compound; symmetry; case; method; volume per atom [A^3/atom]; measured
β-magnesium silver antimonide; -; +1.5% biaxial strain in the (100) plane; SCAN+rVV10; 22; unstrained MgAgSb (I-4c2): volume 22.27 Å³/atom (diffraction)
tetragonal Sn4NiPd; P4/mmm; at 2 GPa; r2SCAN+rVV10; 21; -